Computed values

r2SCAN meta-GGA gives a (010)-oriented surface of orthorhombic GaNiAg2F8 in No. 65 (11.1-Å-thick slab) a net moment of 0.08 μB per atom.

r2SCAN meta-GGA predicts that a gallium dopant on a silicon site (next to 2 Hf, 2 Mo and 2 Pt) in monoclinic Pt4MoHfSi6 in No. 6 (substitution level 1/12) has a density of states within about 0.4 eV of the Fermi level of 0.296 states/eV per atom.

r2SCAN+D4 predicts that a neutral Zn vacancy (site 1 of 5) in Sr2Zn7In in P-4m2 (30-atom cell, from the pure elements) has a defect formation energy of 1.02 eV.

HSE06 hybrid DFT gives the (001) surface of TiCoP in Pnma (13.5 Å film) a work function of 3.47 eV.

rev-vdW-DF2 gives monoclinic In2Sb3GaTe9 in No. 8 an energy of formation of -0.17 eV per atom.

When undoped AlLaO3 (R-3c) is measured, the band gap is 5.6 eV (single crystal, optical measurement). GGA-PBEsol predicts that a germanium dopant on an aluminum site in orthorhombic AlLaO3 in No. 74 (25% Ge-doped) has a calculated widest gap near the Fermi level of 3.588 eV and a calculated gap between filled and empty levels of 0.000 eV.

HSE06 hybrid DFT predicts that a neutral tantalum vacancy (3-fold site) in rhombohedral Ta2Hf2C3 in No. 160 (28 atoms per supercell) (remark: doubtful: the average over energy may be far from the value at the Fermi level itself, and can even change the other way) has a density of states within about 0.4 eV of the Fermi level of 0.300 states/eV per atom.

HSE06 hybrid DFT predicts that a (11-20)-oriented surface of rhombohedral CrTi3N4 in No. 166 (7.4-Å-thick slab) (remark: doubtful) has a work function of 3.31 eV.

HSE06 hybrid DFT gives tetragonal ordered MgS0.2Te0.8 in No. 119 a calculated smallest direct gap of 3.033 eV.

r2SCAN meta-GGA predicts that triclinic Mo2Sc2B3 in No. 2 has a volume of 14.2 Å³ per atom.

r2SCAN+SOC predicts that a cesium dopant on a barium site in cubic PdSr3Ba in No. 221 (substitution level 1/8) has a density of states within about 0.4 eV of the Fermi level of 0.837 states/eV per atom.

rVV10 predicts that a sheet of rhombohedral Bi2InSe4 in No. 166 (2 layers thick) has a work function of 5.17 eV.

r2SCAN meta-GGA predicts that a tantalum dopant on an aluminum site (6-fold site) in trigonal Al3Pt2 in No. 164 (substitution level 1/18) has a substitution energy of 2.37 eV.

GGA-PBEsol predicts that a (10-10) film of Fe3Sn (about 9 Å thick, with Ga for the outermost Sn) has a density of states within about 0.2 eV of the Fermi level of 0.875 states/eV per atom, a spin polarisation near the Fermi level of -32.69 % and a largest spin moment on one atom of 2.542 μB.

HSE06 hybrid DFT predicts that Ga substituting for Pt in Pt2In3 in P-3m1 (1 in 12) (remark: doubtful: it includes the strain energy of another functional's geometry) has a substitution energy of 2.16 eV.

BEEF-vdW gives tetragonal UNI in No. 129 a largest spin moment on one atom of 2.004 μB.

GGA-PBEsol predicts that the neutral argon interstitial in trigonal FeRbO6I in No. 149 (27 atoms per supercell) has a net spin moment of the cell of 6 μB and a largest spin moment on one atom of 1.624 μB.

GGA-PBEsol predicts that a (010)-oriented surface of orthorhombic Cu2Pt3Fe in No. 65 (5.8-Å-thick slab) has a mean distance to the nearest neighbour of 2.592 Å, a distance between the film's outermost nuclei of 3.909 Å and a shortest distance between two atoms of 2.574 Å.

r2SCAN meta-GGA predicts that a calcium dopant on a magnesium site in monoclinic Ga2Cu2MgSr in No. 12 (substitution level 1/4) has a density of states within about 0.4 eV of the Fermi level of 0.406 states/eV per atom.

SCAN+rVV10 gives a chlorine dopant on a nitrogen site in delta-HfN (substitution level 1/27) a density of states within about 0.4 eV of the Fermi level of 0.311 states/eV per atom.

r2SCAN meta-GGA predicts that a neutral iridium-on-silicon antisite defect (next to 3 Ir) in monoclinic Ir2Ca3Si4 in No. 12 (27 atoms per supercell) has a mean outward shift of the defect site's first shell of neighbours of -0.038 Å and a largest shift of a host atom of 0.225 Å.

HSE06 hybrid DFT predicts that a (100)-oriented surface of tetragonal Au2NpSi2 in No. 139 (4.2-Å-thick slab) has a calculated band gap of 0.00 eV.

GGA-PBEsol gives monoclinic CoTa5 in No. 12 (remark: without LO-TO splitting) a top optical phonon of 195 cm⁻¹.

HSE06 hybrid DFT gives a nickel dopant on a palladium site in orthorhombic PdPtSi in No. 62 (substitution level 1/8) a substitution energy of 0.89 eV.